{"formula": "Cd2HgSe3", "sg": "R3", "xc": "DFT-HSE06", "calculated largest gap near EF [eV]": 0.897, "calculated HOMO-LUMO gap [eV]": 0.897}
{"formula": "hexagonal GST-147", "experimental value": "GeSb4Te7 (amorphous): optical gap = 0.5 eV (film, optical transmission)", "xc": "HSEsol", "calculated largest gap near EF [eV]": 0.511, "calculated HOMO-LUMO gap [eV]": 0.511}
{"formula": "lithium lanthanum iron oxide LiLa2FeO6", "sg": "No. 148", "case": "Fe-site Rh, 1 of 4 replaced", "xc": "DFT-HSE06", "remark": "not the ground state; doubtful", "calculated largest gap near EF [eV]": 1.518}
{"formula": "Rb2Mn3S4", "sg": "Ibam", "case": "neutral Mn vacancy (site 2 of 2), 36-atom cell", "xc": "PBEsol0", "remark": "not the ground state", "calculated largest gap near EF [eV]": 2.169, "net spin magnetisation per cell [Bohr magnetons]": 53, "max. atomic spin moment ms [Bohr magnetons]": 4.417}
{"formula": "pseudobrookite magnesium dititanate", "case": "Mg-site Te, 1 of 6 replaced", "experimental value": "undoped MgTi2O5 (Cmcm): band gap = 3.6 eV (298 K)", "xc": "TASK", "calculated largest gap near EF [eV]": 2.637, "calculated HOMO-LUMO gap [eV]": 0.000}
{"formula": "Mo2Se2Te4W", "sg": "No. 187", "xc": "DFT-HSE06", "calculated largest gap near EF [eV]": 0.833, "calculated HOMO-LUMO gap [eV]": 0.833}
{"formula": "Al3As3GaP", "sg": "No. 25", "xc": "DSH", "calculated largest gap near EF [eV]": 2.145, "calculated HOMO-LUMO gap [eV]": 2.145}
{"formula": "rubidium calcium vanadium chloride RbCaVCl6", "sg": "No. 149", "case": "neutral native Cl interstitial, supercell size: 27 atoms", "xc": "DFT-r2SCAN", "calculated largest gap near EF [eV]": 1.005, "calculated HOMO-LUMO gap [eV]": 0.000}
{"formula": "Br4Cs2I2Pd", "sg": "No. 139", "xc": "vdW-DF-cx", "calculated largest gap near EF [eV]": 0.668, "calculated HOMO-LUMO gap [eV]": 0.668}
{"formula": "zinc metasilicate (ZnSiO3)", "sg": "No. 62", "case": "Si-site In, doped with 25% indium", "xc": "DFT-HSE06", "calculated largest gap near EF [eV]": 2.360, "calculated HOMO-LUMO gap [eV]": 1.529, "net spin magnetisation per cell [Bohr magnetons]": 1, "max. atomic spin moment ms [Bohr magnetons]": 0.438}
{"formula": "Rb2MgMnF6", "sg": "P4/mmm", "case": "Ag substituting for Mg, 1 in 4", "xc": "DFT-HSE06", "remark": "not the ground state", "calculated largest gap near EF [eV]": 4.037, "calculated HOMO-LUMO gap [eV]": 0.000, "net spin magnetisation per cell [Bohr magnetons]": 19, "max. atomic spin moment ms [Bohr magnetons]": 4.169}
{"formula": "orthorhombic perovskite SZO", "sg": "No. 62", "case": "O-site S (site 2 of 2), 1 of 24 replaced", "xc": "DFT-HSE06", "calculated largest gap near EF [eV]": 4.604, "calculated HOMO-LUMO gap [eV]": 4.604}
{"formula": "aluminum oxide (Al2O3)", "sg": "No. 6", "case": "O-site Cl (site 8 of 9), 1 of 18 replaced", "experimental value": "undoped Al2O3 (phase not stated): band gap = 8.8 eV (approximate)", "xc": "GW (G₀W₀@r2SCAN)", "calculated largest gap near EF [eV]": 3.590, "calculated HOMO-LUMO gap [eV]": 2.621}
{"formula": "Li-aegirine (FeLiO6Si2)", "sg": "No. 15", "xc": "DFT-r2SCAN", "remark": "not the ground state", "calculated largest gap near EF [eV]": 1.987, "calculated HOMO-LUMO gap [eV]": 1.987}
{"formula": "Ga6As5Sb", "sg": "Pmm2", "case": "neutral Ga interstitial, 24-atom cell", "xc": "DFT-HSE06", "calculated largest gap near EF [eV]": 0.461, "calculated HOMO-LUMO gap [eV]": 0.000}
{"formula": "2H-MoTe2", "sg": "P63/mmc", "case": "Se substituting for Te, 6.25% Se", "experimental value": "undoped MoTe2 (2H, P63/mmc): band gap = 0.88 eV (300 K, infrared measurement at ambient conditions)", "xc": "DFT-HSE06", "calculated largest gap near EF [eV]": 1.174, "calculated HOMO-LUMO gap [eV]": 1.174}
{"formula": "silver sulfide Ag2S3", "sg": "No. 43", "xc": "r2SCAN+SOC", "calculated largest gap near EF [eV]": 1.242, "calculated HOMO-LUMO gap [eV]": 1.242}
{"formula": "zinc-blende beryllium sulphide", "sg": "No. 216", "case": "Be-site Bi, doped with 6.25% bismuth", "experimental value": "undoped BeS (F-43m): band gap = 5.5 eV", "xc": "DFT-r2SCAN", "remark": "doubtful: the moment doesn't fit the electron count, so bands are partly filled on this k-mesh", "calculated largest gap near EF [eV]": 1.978, "calculated HOMO-LUMO gap [eV]": 0.000}
{"formula": "Cd3MgS3Se", "sg": "No. 156", "xc": "DFT-HSE06", "calculated largest gap near EF [eV]": 2.035, "calculated HOMO-LUMO gap [eV]": 2.035}
{"formula": "AgNCO", "sg": "R-3", "xc": "r2SCAN+rVV10", "calculated largest gap near EF [eV]": 3.238, "calculated HOMO-LUMO gap [eV]": 3.238}
{"formula": "SbS2", "sg": "C2/m", "xc": "r2SCAN+D3(BJ)", "calculated largest gap near EF [eV]": 1.328, "calculated HOMO-LUMO gap [eV]": 1.328}
{"formula": "alpha-BaHfO8P2", "xc": "DFT-PBEsol", "calculated largest gap near EF [eV]": 4.969, "calculated HOMO-LUMO gap [eV]": 4.969}
{"formula": "Al4N3P", "sg": "No. 6", "xc": "HSE06@PBE", "calculated largest gap near EF [eV]": 1.445, "calculated HOMO-LUMO gap [eV]": 1.445}
{"formula": "indium gallium aluminum antimonide In2Ga3Al2Sb7", "sg": "No. 44", "case": "neutral Ga vacancy (site 3 of 3), supercell size: 28 atoms", "xc": "DFT-HSE06", "calculated largest gap near EF [eV]": 0.590, "calculated HOMO-LUMO gap [eV]": 0.000}